Simulation summary

PBEsol predicts that Ge3Si3N8 in P-6, #174 (+1.6% biaxial (0001) strain at constant perpendicular cell length) (remark: doubtful) has a directionally averaged hole effective mass (harmonic mean) of 2.716 m0.

HSE06@PBE gives Ba2PCl in R-3m (+4.5% uniaxial strain along [1-100]) a calculated minimum direct band gap of 1.635 eV.

PBE predicts that PtMgO2 in R-3m, #166 (under uniaxial strain of +1% in the [11-20] direction) has a N(E) within ~0.2 eV of EF of 0.835 states/eV per atom, an average vF of 2.438 10⁵ m/s, a total energy per atom referenced to zero strain of 0.387 meV per atom and an axial stress under uniaxial loading (tensile positive) of 1.121 GPa.

PET-OMat-S (machine-learned potential) predicts that TiHfN in Cmmm, #65 (under uniaxial strain of -0.5% in the [100] direction) has a cell volume per atom of 13.9 Å³ per atom.

GFN1-xTB (tight binding) gives Ge3C2 in Cm, #8 (biaxially strained by +0.75% in the (001) plane) (remark: doubtful: it relaxed to a cell whose proportions differ from the given one's by over 8%) a cell volume per atom of 14.7 Å³ per atom.

PBE0@PBE predicts that Mo4SSe7 in Cm (at 4 GPa) has a calculated band gap of 1.55 eV.

PBE+D3(BJ) predicts that CdI2-type IrTe2 (remark: without LO-TO splitting) has a maximum zone-center phonon frequency (no LO-TO splitting) of 177 cm-1.

In experiments on unstrained WC (P-6m2), the density is 15.77 g/cm³ (X-ray). PBEsol predicts that WC in Cmcm, #63 (under uniaxial strain of -1.2% in the [100] direction) has a lattice constant a of 2.988 angstrom, a b of 9.824 angstrom, a lattice parameter c of 2.983 angstrom, a ρ of 14.86 g/cm^3, an average nearest-neighbor distance ⟨dNN⟩ of 2.118 angstrom and a shortest center-to-vertex distance in the C coordination polyhedron of 2.118 angstrom.

WC gives Pt4GeSi3 in Pm (+1.6% uniaxial strain along [010]) a N(E) within ~0.2 eV of EF of 0.244 states/eV per atom.

HSE06@PBE predicts that calcite-type LuBO3 (biaxially strained by +1% in the (0001) plane) has a calculated minimum direct band gap of 7.348 eV.

PET-OMAD-S (machine-learned potential) predicts that Al2Ga2P3As in Cm, #8 (under uniaxial strain of +1.5% in the [001] direction) has a total energy per atom referenced to zero strain of 1.573 meV per atom and an axial stress under uniaxial loading (tensile positive) of 1.638 GPa.

HSE06@PBE gives Cd2Mg2SiGeO8 in Imm2, #44 a calculated band gap of 3.44 eV.

PBE+D3(BJ) gives MoWNb2S8 in Cm, #8 (biaxially strained by -2.4% in the (100) plane) a lattice constant a of 11.95 angstrom, a b of 3.154 angstrom, a lattice parameter c of 10.95 angstrom, a ρ of 5.875 g/cm^3, an average nearest-neighbor distance ⟨dNN⟩ of 2.404 angstrom and a shortest center-to-vertex distance in the Mo coordination polyhedron of 2.397 angstrom.

r2SCAN predicts that L12 LaSn3 in Pm-3m (+1.5% uniaxial strain along [001]) has a total energy per atom referenced to zero strain of 0.744 meV per atom and an axial stress under uniaxial loading (tensile positive) of 0.618 GPa.

PBEsol gives CoLi8O6 in P6_3cm, #185 a max. atomic spin moment ms of 2.993 μB.

PBE predicts that LaSbAl2O6 in R3 has an effective mass of electrons of 0.54 m0.

PBEsol predicts that Sc2BiLaO6 in P4/mmm, #123 (cell parameters taken from LaYSc2O6) has a calculated band gap of 1.83 eV.

SevenNet-0 (machine-learned potential) predicts that ReWO6 in P4/mmm, #123 (biaxially strained by +0.75% in the (001) plane) has a cell volume per atom of 14.2 Å³ per atom.

r2SCAN predicts that LiReSbBi in I4/mmm, #139 (remark: doubtful: it includes the strain energy of another functional's geometry) has an E_f of 0.27 eV/atom.

When Ti (P63/mmc) is measured, the shear modulus is 43.8 GPa (293 K). When Ti (hcp, P63/mmc) is measured, the Poisson's ratio is 0.33. When Ti (α, hcp, P63/mmc) is measured, the Young's modulus is 116 GPa (annealed). EAM (force field) gives face-centered cubic Ti a Hill-averaged shear modulus GH of 34.01 GPa, a VRH Young's modulus of 91.49 GPa, a second-order elastic constant C11 of 119.8 GPa, a second-order elastic constant C12 of 87.77 GPa, a second-order elastic constant C44 of 55.96 GPa and a ν (Hill average) of 0.345.

PET-OMat-S (machine-learned potential) gives Ga2PAs in C2/m a cell volume per atom of 22.7 Å³ per atom.

PBE predicts that GaAuMn2 in P4/mmm, #123 has a magnetic moment per atom of 0.00 μB/atom.

AM05 gives Bi2O2Se in I4/mmm, #139 a bulk modulus K of 84 GPa.

PBEsol predicts that GaAsP2Se6 in P21 has an E_f of -0.07 eV/atom.

In the lab, Li3Au (Fm-3m) shows a volume of 15.64 Å³/atom (diffraction). r2SCAN+SOC predicts that Li3Au in Fm-3m has a cell volume per atom of 15.2 Å³ per atom.

PBEsol gives Ca2Br3Cl in Pm, #6 (under uniaxial strain of -1.2% in the [001] direction) a cell volume per atom of 30.7 Å³ per atom.

optB86b-vdW gives a 2D sheet of MoWSe4 (+0.8% in-plane biaxial strain) an electron affinity (EA) of 4.05 eV.

HSEsol predicts that Li4Ag3NaS4 in P-43m, #215 (biaxially strained by +2% in the (001) plane) has a calculated minimum direct band gap of 1.921 eV.

When PdMn (Pm-3m) is measured, the volume is 15.63 Å³/atom (diffraction). optB86b-vdW gives PdMn in Pm-3m, #221 (remark: not the ground state) a cell volume per atom of 14.8 Å³ per atom.

PBEsol gives SbGaS2Te in Imm2, #44 (at 4 GPa) a cell volume per atom of 25.0 Å³ per atom.

revTPSS gives DyNbS4 in I-4m2 a N(E) within ~0.2 eV of EF of 0.899 states/eV per atom, a spin polarization near the Fermi level of -91.21 % and a max. atomic spin moment ms of 4.625 μB.

MEAM (force field) gives CoFe7 in Im-3m, #229 (under uniaxial strain of -1% in the [110] direction) a cell volume per atom of 11.6 Å³ per atom.